Computed values

r2SCAN gives Zr2Ni2Be15 (space group R-3m) a density of 3.94 g/cm³, an energy above competing phases of 14 meV/atom, a cohesive energy of 4.40 eV/atom and a states at Fermi level of 0.30 per eV per atom.
r2SCAN predicts that Fe3Zn4 (space group P63/m, No. 176) has a bulk modulus of 126 GPa.
rev-vdW-DF2 predicts that Sn3Te4 (space group R-3m, No. 166) has a net moment of 0.00 μB/atom.
r2SCAN gives α-LiAlO2 a volume of 8.0 Å³/atom. As measured, LiAlO2 (P41212) has a volume of 10.52 Å³/atom (diffraction).
r2SCAN gives YCo2B6 (space group Immm, No. 71) a net moment of 0.00 μB/atom.
r2SCAN predicts that Nb2FeAl3 (space group P63/mmc, No. 194) has a shear modulus of 110 GPa and a Young's modulus of 268 GPa.
r2SCAN gives FeB-type LaCu a net moment of 0.00 μB/atom.
r2SCAN+rVV10 predicts that BaSrSiS4(011) (space group P21/m, No. 11) has a surface energy of 0.48 J/m2.